VNbS4, sheet by WC -> electronic DOS in a window of about ±0.2 eV centered on the Fermi energy 0.580 states/eV per atom, degree of spin polarisation around EF -28.01 %, largest on-site spin moment 0.860 Bohr magnetons
ZrWN₂ [P3̄m1, No. 164] by MACE-MPA-0 (machine-learned potential) -> Voigt–Reuss–Hill shear modulus 108.0 GPa, polycrystalline Young's modulus (Hill) 287.8 GPa, elastic stiffness constant C11 396.2 GPa, elastic stiffness constant C12 190.9 GPa, elastic stiffness constant C13 236.7 GPa, elastic stiffness constant C33 500.6 GPa
boron antimonide (BSb), 2D form, under an in-plane biaxial strain of +3.6% by r²SCAN -> electron affinity 4.28 eV
FeTi₂Te₃Se [Cm, No. 8] by PBE -> electronic DOS in a window of about ±0.2 eV centered on the Fermi energy 0.834 states/eV per atom, degree of spin polarisation around EF -20.21 %, largest on-site spin moment 2.036 Bohr magnetons
perovskite lanthanum scandium oxide, +2% isotropic strain within the (001) plane by PBEsol -> maximum first-shell Sc–neighbour separation r_max 2.137 Å, relative change in the (001) interplanar spacing -1.697 %
Ru3Co [Imm2], +3% uniaxial strain along [010] by PBE+rVV10L -> electronic DOS in a window of about ±0.2 eV centered on the Fermi energy 1.125 states/eV per atom, average band velocity magnitude at EF 3.812 10⁵ m/s, degree of spin polarisation around EF 3.72 %, largest on-site spin moment 0.683 Bohr magnetons
ordered Hf₀.₅Zr₀.₅O₂ [Pc, No. 7], -0.5% isotropic strain within the (001) plane by PBEsol -> maximum first-shell O–neighbour separation r_max 2.234 Å, relative change in the (001) interplanar spacing 0.350 %
ordered Cd₀.₅Hg₀.₅CaS₂ [P3m1, No. 156] by MACE-MPA-0 (machine-learned potential) -> elastic stiffness constant C44 3.81 GPa, Poisson's ratio νH in the Hill approximation 0.414, longitudinal wave velocity of the polycrystalline aggregate 3.673 km/s, isotropic aggregate VS 1.406 km/s, Debye temperature (elastic) 154.1 K
VNiSi [F4̄3m, No. 216] by r²SCAN -> magnetization M 0.33 μB/atom
TiMo2Si6 [C222] by PBE -> E_f -0.47 eV atom⁻¹
ScMg₂Se₃F [P6̄m2, No. 187] by PBEsol -> computed band gap 1.50 eV
L10 AuCu by LDA (remark: doubtful: it includes the strain energy of another functional's geometry) -> E_f -0.01 eV atom⁻¹ [experimental value: formation enthalpy = -18 kJ/mol (at 320 K, by liquid tin solution calorimetry)]